Simulation summary

Calculations on tetragonal P1 Rh1 Sm1 (I41md, #109) with DFT-r2SCAN yield a DOS near EF (about ±0.2 eV) of 1.273 states/eV per atom, a spin polarization around the Fermi energy of 57.14 % and a maximum spin magnetic moment on a single atom of 5.184 Bohr magnetons. With vdW-DF2, we obtain for rhombohedral Co1 Ir1 Pt2 Sc4 (R-3m, #166) a DOS near EF (about ±0.2 eV) of 0.615 states/eV per atom, a spin polarization around the Fermi energy of -9.36 % and a maximum spin magnetic moment on a single atom of 0.739 Bohr magnetons. With rev-vdW-DF2, we obtain for tetragonal Ba2 Cl2 Cu1 O2 (I4/mmm, #139) a DOS near EF (about ±0.2 eV) of 0.131 states/eV per atom. With DFT-PBEsol, we obtain for cubic Cr1 Rh3 (Pm-3m, #221) (+2% equibiaxial strain in (001)) a DOS near EF (about ±0.2 eV) of 0.955 states/eV per atom, an avg. Fermi velocity vF of 4.801 10⁵ m/s, a spin polarization around the Fermi energy of 37.77 %, a maximum spin magnetic moment on a single atom of 1.769 Bohr magnetons, a magnetocrystalline anisotropy energy E_MCA (positive favors an easy axis) of -0.011 meV per atom and a volumetric magnetocrystalline anisotropy Kmc (positive for easy axis, negative for easy plane) of -0.130 MJ/m³. Calculations on rhombohedral Cu1 Nb1 Se3 (R-3, #148) with MS2 yield a DOS near EF (about ±0.2 eV) of 0.340 states/eV per atom. With BLYP, we obtain for orthorhombic Cu1 Ta9 (Cmmm, #65) (pressure: 1.5 GPa) a DOS near EF (about ±0.2 eV) of 1.207 states/eV per atom. Calculations on tetragonal Si1 Zr2 (I4/mcm, #140) (uniaxially strained by +2.4% along [110], zero transverse strain) with v2-sregTM yield a DOS near EF (about ±0.2 eV) of 0.498 states/eV per atom. Calculations on tetragonal Ag1 Hf1 Si2 (P4/nmm, #129) (in the HfCuSi2 lattice) with DFT-PBEsol yield a DOS near EF (about ±0.2 eV) of 0.339 states/eV per atom, a Hill shear modulus of 100.3 GPa, a Young's modulus (Voigt–Reuss–Hill average) of 257.6 GPa, an elastic tensor component C11 of 310.2 GPa, an elastic tensor component C12 of 195.5 GPa and an elastic tensor component C13 of 133.1 GPa. Calculations on orthorhombic Co1 Ru1 Si3 W1 (Pmm2, #25) with DFT-r2SCAN yield a DOS near EF (about ±0.2 eV) of 0.410 states/eV per atom. With DFT-PBEsol, we obtain for orthorhombic Ir1 Mo1 O5 (Amm2, #38) a DOS near EF (about ±0.2 eV) of 0.269 states/eV per atom. With rMS-RPBEl, we obtain for tetragonal Ge2 Mn2 Tm1 (I4/mmm, #139) (-3% equibiaxial strain in (110)) a DOS near EF (about ±0.2 eV) of 1.232 states/eV per atom, a spin polarization around the Fermi energy of -72.79 % and a maximum spin magnetic moment on a single atom of 2.261 Bohr magnetons. Experiment gives unstrained Ge2 Mn2 Tm1 (I4/mmm) an ordered moment of 6.63 μB (polycrystal, for Tm, 2 K, neutron powder diffraction). Calculations on tetragonal Pd3 Y2 Zn1 (P4/mmm, #123) (-2% equibiaxial strain in (001)) with DFT (LDA) (remark: doubtful: the k-mesh, or the interpolation on it, may be too coarse) yield a DOS near EF (about ±0.2 eV) of 0.533 states/eV per atom, an E_strained − E_unstrained of 5.020 meV per atom and a mean in-plane stress (negative in compression) of -1.276 GPa.